[DFT (r2SCAN)] In6AlAs6Sb (space group R3m, No. 160): volume = 28.6 Å³ per atom
[HSE12+SOC] ZrMoC2 (space group P63/mmc): volume = 11.2 Å³ per atom
[DFT (PBEsol)] zinc-blende aluminum arsenide: volume = 22.9 Å³ per atom [expt.: volume = 22.67 Å³/atom (diffraction)]
[rMS-RPBEl] KInMo2O8 (space group P-3m1, No. 164): volume = 19.9 Å³ per atom [expt.: KInMo2O8 (Pnma): volume = 15.81 Å³/atom (diffraction)]
[DFT (r2SCAN)] AlTaO4 (aluminum tantalate) (space group C2/c, No. 15) (remark: doubtful): volume = 9.6 Å³ per atom [expt.: AlTaO4 (C2/m): volume = 11.73 Å³/atom (diffraction)]
[DFT (PBEsol)] ordered W0.25Mo0.75N (space group P3m1, No. 156): volume = 11.5 Å³ per atom
[DFT (r2SCAN)] InHCl (space group I4/mmm, No. 139), at a pressure of 6 GPa (remark: doubtful: two programs disagree under PBEsol): volume = 18.8 Å³ per atom
[hybrid DFT (HSE06)] Ti7MnGe4 (space group C2/m): volume = 15.3 Å³ per atom
[PET-OMAD-S (machine-learned potential)] ScIn4GaN6 (space group C2/m): volume = 11.9 Å³ per atom
[DFT (LDA)] CsCl-type rhodium aluminide, (111) in-plane biaxial strain of -1%: volume = 12.7 Å³ per atom
[DFT (PBEsol)] Pb4SSe2Te (space group R3m, No. 160): volume = 28.8 Å³ per atom
[r2SCAN+D3(BJ)] Zr2PtS6 (space group P-3m1, No. 164): volume = 21.3 Å³ per atom